γ-magnesium orthosilicate | r²SCAN | cell volume per atom 9.4 Å³ per atom [expt.: volume 9.36 Å³/atom (diffraction)]
ZrO2 [P42/nmc] | r²SCAN | cell volume per atom 11.3 Å³ per atom [expt.: volume 11.13 Å³/atom (diffraction)]
AgSn4Se5 [I4/m] | r2SCAN+rVV10 | cell volume per atom 25.1 Å³ per atom
Ca3CdTa4O14 [R-3m] | r²SCAN | cell volume per atom 12.9 Å³ per atom
Tl2MoO4 [C2] | r²SCAN | cell volume per atom 19.5 Å³ per atom [expt.: Tl2MoO4 (P-3m1): volume 19.68 Å³/atom (350 K, diffraction)]
Tl2In32Se15S31 [Pm] | HSE | cell volume per atom 31.4 Å³ per atom
Ca2Mo3O8 [R-3m] | HSE | cell volume per atom 12.3 Å³ per atom
wolframite-type scandium niobate [P2/c] | r²SCAN | cell volume per atom 11.6 Å³ per atom
BaZnSi [P-6m2] | GGA-PBEsol | cell volume per atom 25.7 Å³ per atom [expt.: BaZnSi (P63/mmc): volume 26.90 Å³/atom (diffraction)]
CaLaAlTiO6 [R3] | r²SCAN | cell volume per atom 11.1 Å³ per atom
MgHf2ZnAl8 [I-4m2] | r²SCAN | cell volume per atom 16.9 Å³ per atom
PdGa15O17F15 [P2] | r2SCAN+rVV10 | cell volume per atom 10.7 Å³ per atom
LiLaH2O [Pnma] | r²SCAN | cell volume per atom 10.5 Å³ per atom
HgCrMo6Si14N28 [P-6] | r²SCAN | cell volume per atom 13.8 Å³ per atom
SrHf3N4 [R-3m] | r²SCAN | cell volume per atom 12.8 Å³ per atom
LiZrPt2 [Fm-3m] | r²SCAN | cell volume per atom 16.3 Å³ per atom
Na3ReO4(O2) [I4/mcm] | r²SCAN | cell volume per atom 14.3 Å³ per atom
LaCu3Ti4O12 [Im-3] | r²SCAN | cell volume per atom 10.4 Å³ per atom
La5RhSn4 [Cmcm] | r²SCAN | cell volume per atom 30.7 Å³ per atom
HfTe3O8 [Ia-3] | HSE | cell volume per atom 15.6 Å³ per atom [expt.: volume 14.99 Å³/atom (diffraction)]
Ni13Al2Te5 [I4/m] | r²SCAN | cell volume per atom 16.7 Å³ per atom
Sc3AsS3 [P41] | r²SCAN | cell volume per atom 21.2 Å³ per atom
Sr3Ag2S4 [P6_3mc] | r2SCAN+rVV10 | cell volume per atom 24.4 Å³ per atom
orthorhombic lanthanum yttrium oxide | r²SCAN | cell volume per atom 15.3 Å³ per atom